DFT results

Compound & Space group & System & Method & Remark & Maximum zone-center phonon frequency (no LO-TO splitting) [cm-1] & experiment \\
\hline
NaCl-type lanthanum monophosphide & - & under biaxial strain of -1.2% in the (001) plane & DFT (PBEsol) & without LO-TO splitting & 189 & - \\
Mg3RuC4 & Immm & - & DFT (PBEsol) & without LO-TO splitting & 1423 & - \\
Mg2AlNbS6 & R3 & - & PET-OMat-S (machine-learned potential) & without LO-TO splitting & 384 & - \\
HgO (mercury oxide) & P63mc & - & PBEsol+D3(BJ) & doubtful: it relaxed to a cell whose proportions differ from the given one's by over 8%; without LO-TO splitting & 307 & - \\
YScBN3 & Pm & - & MACE-MPA-0 (machine-learned potential) & doubtful: it relaxed to a cell whose proportions differ from the given one's by over 8%; without LO-TO splitting & 1184 & - \\
AgAuPdSn & Pm & - & PET-OMat-S (machine-learned potential) & without LO-TO splitting & 156 & - \\
perovskite-type rubidium niobate & Amm2 & under biaxial strain of -3% in the (001) plane & DFT (PBEsol) & without LO-TO splitting & 634 & - \\
Al3InN4 & I4/mmm & - & DFT (PBEsol) & without LO-TO splitting & 712 & - \\
CO2 & C2221 & - & PET-OMAD-S (machine-learned potential) & without LO-TO splitting & 1234 & CO2 (alpha-CO2 (cubic), Pa-3): highest zone-centre phonon = 2344 cm⁻¹ (film, 65 K, infrared transmission spectroscopy) \\
hexagonal trisodium antimonide & - & under biaxial strain of +0.8% in the (0001) plane & PET-OMAD-S (machine-learned potential) & without LO-TO splitting & 197 & - \\
HgZnS2 & P63mc & ε = +2.4% along [11-20], all other strain components zero & WC & without LO-TO splitting & 329 & - \\
GaAlNP & R3m & under 2.5 GPa & DFT (PBE) & without LO-TO splitting & 666 & - \\
YSc2InN4 & R-3m & - & DFT (PBEsol) & without LO-TO splitting & 609 & - \\
cubic titanium monocarbide & - & - & DFT (PBE) & without LO-TO splitting & 512 & - \\
SnGeSi6 & P-42m & +0.75% uniaxial strain along [110] & DFT (PBE) & without LO-TO splitting & 457 & - \\
hcp metallic rhodium & - & - & DFT (PBE) & without LO-TO splitting & 238 & - \\
BC2N & P2221 & ε_[001] = +2%, uniaxial & DFT (PBEsol) & without LO-TO splitting & 1226 & - \\
zinc-blende GaP & F-43m & - & PET-OMat-S (machine-learned potential) & without LO-TO splitting & 346 & highest zone-centre phonon = 367 cm⁻¹ (zinc blende, Raman spectroscopy) \\
GaAlSb2 & P-4m2 & - & DFT (PBEsol) & without LO-TO splitting & 325 & - \\
TiN (titanium mononitride) & - & under biaxial strain of +2.4% in the (001) plane & DFT (PBE) & without LO-TO splitting & 528 & - \\
BaHfO2 & R3m & - & SevenNet-0 (machine-learned potential) & without LO-TO splitting & 553 & - \\
ZnO (zinc(II) oxide) & F-43m & under biaxial strain of -3% in the (110) plane & DFT (PBEsol) & without LO-TO splitting & 420 & ZnO (P63mc): highest zone-centre phonon = 552 cm⁻¹ (the silent B1 mode, at 10 K, by inelastic neutron scattering, on a single crystal) \\
Si6GeSn5 & Cm & - & DFT-LDA & without LO-TO splitting & 473 & - \\
SrCdF4 & P4/mmm & - & PET-MAD-S 1.6 (machine-learned potential) & without LO-TO splitting & 380 & - \\
Al4P3As & Amm2 & - & r2SCAN meta-GGA & without LO-TO splitting & 431 & - \\
MoMg & Pm-3m & - & MACE-MPA-0 (machine-learned potential) & without LO-TO splitting & 286 & - \\
GeSi2S6 & C222 & - & DFT (PBEsol) & without LO-TO splitting & 562 & - \\
InGaAl2Sb4 & P3m1 & under biaxial strain of -3% in the (0001) plane & PET-MAD-S 1.6 (machine-learned potential) & without LO-TO splitting & 332 & - \\
NbSe2 (niobium(IV) selenide) & - & nanosheet & GFN1-xTB (tight binding) & without LO-TO splitting & 265 & - \\
Pb4GeSn3 & P2 & - & PET-OMat-S (machine-learned potential) & without LO-TO splitting & 179 & - \\
SbAlN2 & Pmc21 & - & PET-OMat-S (machine-learned potential) & without LO-TO splitting & 752 & - \\
Al2PSb & P-4m2 & ε_[100] = +2.4%, uniaxial & PBE+D3 & without LO-TO splitting & 380 & - \\